Calculated properties

PET-OMat-S+D3(BJ) (machine-learned potential) gives the (10-10) surface of InAlSe3 [R32] (5.9 Å film) an E_surf of 0.35 J/m^2. DFT (r2SCAN) gives orthorhombic B2Ru a unit-cell edge length a of 2.871 angstrom, a lattice constant b of 4.641 angstrom and a c-axis lattice parameter of 4.037 angstrom. As measured, B2Ru (Pmmn) has a = 2.865 Å (neutron powder diffraction, on the paper's own axes). WC gives the (11-20) surface of Na2TaNbO6 [R-3] (5.5 Å film) a CBM depth below vacuum of 2.38 eV. DFT (r2SCAN) gives the neutral Si self-interstitial in Si (54-atom cell) a greatest distance moved by any host atom of 0.082 angstrom. HSEsol gives a slab model of the (110) surface of As2CdGe (about 8 Å thick (on the ordered crystal's own axes), with Bi for the outermost As) a theoretical smallest valence-to-conduction band gap at the same k-point of 1.177 eV. DFT-PBEsol gives CoNiCu [P3m1] an incompressibility of 209 GPa. DFT-PBE predicts that Al3Ga2InP6 [#8] has an incompressibility of 76 GPa. PET-MAD-S 1.6 (machine-learned potential) gives a (11-20) slab of AlGaN4Sc2 [#156] (8.3 Å film) an E_surf of 1.59 J/m^2.